Calculated properties

| formula | space group | system | theory | result | measured |
|---|---|---|---|---|---|
| c-BP | - | -1.5% biaxial strain in the (111) plane | PBEsol | mean electron mass 0.32 electron masses | unstrained BP (zincblende, F-43m): electron mass 0.67 m_e (300 K) |
| L12 Pd$_3$Pt | Pm$\bar{3}$m | - | EAM (force field) | volume 14.6 Å³ per atom | - |
| TaV | Pm-3m | - | r²SCAN | resistivity at 300 K 21.2 μΩ cm | - |
| TaAs (tantalum arsenide) | I4$_1$md | - | PBEsol | volume 17.1 Å³ per atom | - |
| Cs$_2$GeCl$_6$ | Fm$\bar{3}$m | - | HSE06@PBE | calculated band gap 3.51 eV | - |
| intermetallic MoV$_2$ | Fd$\bar{3}$m | - | PBEsol | resistivity at 300 K 19.9 μΩ cm | - |
| diamond-cubic Ge | Fd$\bar{3}$m | +1.5% biaxial strain in the (001) plane | PW91 | volume 24.4 Å³ per atom | unstrained Ge (Fd-3m): volume 22.64 Å³/atom (298 K, diffraction) |
| Nb$_4$Al$_2$CN | P$\bar{3}$m1 | - | r²SCAN | volume 14.2 Å³ per atom | - |
| Ti$_2$CS | P6$_3$/mmc | - | PBEsol | lattice constant a 3.165 Å; lattice constant c 11.15 Å; density 4.802 g/cm³; mean distance to the nearest neighbour 2.224 Å | a = 3.208, c = 11.21 Å (powder, 298 K, synchrotron X-ray diffraction), density 4.62 g/cm³ (211 MAX phase) |
| fcc Ti | - | - | PBEsol | bulk modulus 115 GPa | Ti (P63/mmc): bulk modulus 104 GPa (293 K) |
| LiNbO3-type LiTaO$_3$ | - | - | HSE06@PBE | calculated band gap 5.66 eV | band gap 4.7 eV |
| ε-TiH$_2$ | I4/mmm | - | SevenNet-l3i5 (machine-learned potential) | volume 7.2 Å³ per atom | volume 7.25 Å³/atom (diffraction) |